## trigonal Cl1 P1 Zr1 (space group P3m1, No. 156), (0001) biaxial strain, ε = -2.4%
LDA results
lowest zone-center optical phonon frequency (negative if imaginary): 146.8 1/cm

## trigonal Cu1 Mg1 O6 Zn4 (space group P3m1, No. 156)
RPBE results
density of states N(E) averaged over approximately EF ± 0.4 eV: 0.242 states/eV per atom
spin polarization near the Fermi level: -32.50 %
highest spin moment of any atom: 0.309 μB

## trigonal ordered In0.5Ga0.5N (space group P3m1, No. 156), (0001) biaxial strain, ε = +2%
PBE results
out-of-plane strain ε⊥ for the (0001) orientation: -1.119 %

## Bi2 Ga1 Sb1 Te6, freestanding sheet
PBEsol results
mh* (harmonic average over directions): 0.444 m_e

## cubic Fe1 Mn1 Pd6 (space group Fm-3m, No. 225), using the MnFeNi6 cell parameters
PBEsol results
mean nearest-neighbour (NN) spacing: 2.480 Å
average distance from the Pd site to its 12 nearest neighbors: 2.480 Å

## monoclinic N8 Pb1 Si5 (space group Pm, No. 6)
PET-OMAD-S+D3(BJ) (machine-learned potential) results
lowest zone-center optical phonon frequency (negative if imaginary): 67.83 1/cm

## trigonal Al3 As1 P2 (space group P3m1, No. 156)
PBEsol+D3(BJ) results
transverse acoustic velocity vT in polycrystalline form: 3.867 km/s
Debye temperature derived from elastic moduli: 466.8 K

## Re2STe3 (space group P3m1)
LDA results
density of states N(E) averaged over approximately EF ± 0.2 eV: 1.015 states/eV per atom

## hexagonal Hf7 V1 (space group P-6m2, No. 187), (0001) biaxial strain, ε = +2%
PBEsol results
remark: doubtful
strain energy: 9.059 meV per atom
average in-plane stress (tensile positive): 3.291 GPa

## orthorhombic Hf3 Mo2 N5 (space group Immm, No. 71)
SevenNet-l3i5 (machine-learned potential) results
ΔHf: -1.17 eV per atom

## LiErSe2 (space group R-3m)
r2SCAN results
highest spin moment of any atom: 2.959 μB

## hcp Sn (space group P63/mmc), started as hcp
GFN1-xTB (tight binding) results
cell volume per atom: 20.0 Å³ per atom
lab value: Sn (I41/amd): volume 27.06 Å³/atom (298 K, diffraction)